Simulation summary

WHfNbO₆ [P312, no. 149] | PBEsol | energy of formation: -2.49 eV/atom
In4PAsSb2 [Pmm2], +1% biaxial strain in the (001) plane | HSE03 | theoretical smallest direct gap: 0.174 eV
Ta₂Ru₂CN [Pm, no. 6] | HSE06 | density of states within about 0.2 eV of the Fermi level: 0.342 states/eV per atom
LiBeP [P-6m2] | PET-MAD-S 1.6 (machine-learned potential) (remark: without LO-TO splitting) | top optical phonon: 699 cm-1
ilmenite-type NiTiO₃ | PET-OMat-S (machine-learned potential) (remark: not the ground state) | volume: 10.4 Å³/atom; vs expt.: volume = 10.11 Å³/atom (diffraction)
Ta₄NbCN₄ [P3m1, no. 156] | LDA | density of states within about 0.2 eV of the Fermi level: 0.297 states/eV per atom
SrMg₂H₆ [P-31m, no. 162] | r²SCAN+D4 | mean electronic relative permittivity: 3.352 | long-wavelength refractive index (mean over directions): 1.831 | birefringence (extraordinary less ordinary index): -0.038
kesterite-type Cu₂HgSnS₄ | HISS | theoretical band gap: 1.06 eV; vs expt.: Cu2HgSnS4 (I-42m): band gap = 0.9 eV (powder, diffuse reflectance)
NaCaScF₆ [P3, no. 143] | PBEsol | static permittivity: 12.3
NbPdPt [Imm2, no. 44], using the NbCoPd cell parameters | r2SCAN (remark: doubtful: differences from other cells or methods may come from unequal k-meshes, smearings or other settings) | lowest optical phonon at the zone centre (negative if imaginary): 174.8 cm⁻¹
Cd₅S₃SeTe [Imm2, no. 44] | PET-OMAD-S (machine-learned potential) | shear modulus (Hill average): 15.09 GPa | Young's modulus (Hill average): 41.37 GPa | Poisson's ratio (Hill average): 0.371 | longitudinal speed of sound in a polycrystal: 3.731 km/s | transverse speed of sound in a polycrystal: 1.688 km/s | elastic Debye temperature: 188.6 K
CaC₂N₂Se₂ [C2/c, no. 15], +3.6% strain applied along the [010] axis | PBEsol+D3(BJ) | theoretical band gap: 2.91 eV
Sc₃Pt₂ [P-3m1, no. 164] | AM05 | density of states within about 0.2 eV of the Fermi level: 0.534 states/eV per atom
Cd₆Te₅Se [Cm, no. 8], biaxial ε∥ = +2.25%, (010) plane | bond-order (force field) | lowest optical phonon at the zone centre (negative if imaginary): 40.07 cm⁻¹
BaLa2SnO6 [R3], +3% uniaxial strain along [0001] | RS-DDH | theoretical smallest direct gap: 5.679 eV
NbW₂Pd₃ [P4/mmm, no. 123] | HSE06 | theoretical band gap: 0.00 eV